First-principles data

According to BEEF-vdW, orthorhombic scandium hafnium nitride (Sc2HfN) (space group Immm) has an E_form of -0.87 eV/atom.

At the PBEsol+SOC level, LiSrCuF6 (space group P312) (+2.25% uniaxial strain along [1-100]) shows a maximum spin magnetic moment on a single atom of 1.084 μB and a magnitude of the largest atomic orbital magnetic moment of 0.094 μB.

According to PET-OMat-S (machine-learned potential), orthorhombic intermetallic CrCu5 (space group Cmmm) (on the lattice of CrRh5) has a lowest q = 0 optical phonon frequency ν_opt (minus sign if imaginary) of 117.5 1/cm.

At the SCAN level, tetragonal cesium silver iodide (Cs3Ag2I) (space group P4/mmm) shows a calculated band-gap energy of 0.69 eV.

According to r2SCAN meta-GGA, orthorhombic intermetallic BaCaCdAg (space group Amm2) has an electron-phonon coupling constant λ of 0.335 and an electronic mean free path at T = 300 K of 6.611 nm.

According to r²SCAN+SOC, Rb2CuBi (space group Cmcm) has an average volume per atom of 38.0 Å³/atom.

According to HSE06 hybrid DFT, hexagonal plutonium chloride (PuCl3) (space group P63/m) (+1.5% biaxial strain in the (0001) plane) has a maximum spin magnetic moment on a single atom of 4.777 μB.

According to PET-OMAD-S (machine-learned potential), trigonal strontium aluminum carbide (SrAl2C2) (space group P-3m1) has an arithmetic mean of the Voigt and Reuss shear moduli of 96.16 GPa, a Hill-averaged Young's modulus of 225.4 GPa, an elastic stiffness constant C11 of 244.2 GPa, an elastic stiffness constant C12 of 51.19 GPa, an elastic stiffness constant C13 of 50.89 GPa and an elastic stiffness constant C33 of 236.4 GPa.

According to r2SCAN meta-GGA, trigonal zirconium manganese sulfide (ZrMn2S6) (space group P-3m1) (remark: doubtful: it includes the strain energy of another functional's geometry) has an E_form of -1.08 eV/atom.

At the r2SCAN meta-GGA level, orthorhombic intermetallic MoNi (space group Pmma) shows a lowest q = 0 optical phonon frequency ν_opt (minus sign if imaginary) of 61.58 1/cm.

At the GGA-PBEsol level, trigonal scandium indium aluminum nitride (Sc3InAl2N6) (space group P-3m1) shows an E_form of -1.39 eV/atom.

According to PET-OMat-S (machine-learned potential), monoclinic intermetallic HfTaPd10 (space group C2/m) (remark: without LO-TO splitting) has a highest phonon wavenumber at q = 0 (without LO–TO splitting) of 211 1/cm.

According to r2SCAN meta-GGA, In3GaAlSb5 (space group Cm) (at 4 GPa) has a calculated band-gap energy of 0.85 eV.

According to EAM (force field), rhombohedral intermetallic Ti2CuAl3 (space group R-3m) (remark: doubtful: it relaxed to a cell whose proportions differ from the given one's by over 8%) has a lowest q = 0 optical phonon frequency ν_opt (minus sign if imaginary) of -40.06 1/cm.

At the HISS level, Sn3NbGa2N2 (space group P3m1) shows a calculated band-gap energy of 0.00 eV.

At the DD-RSH-CAM level, h-BN (space group P63/mmc) (+1% uniaxial strain along [11-20]) shows a calculated Eg (direct) of 7.009 eV. Measurements on BN (hexagonal (h-BN), P63/mmc) find a smallest direct gap of 6.45 eV (film, doped, 300 K, photocurrent excitation spectroscopy).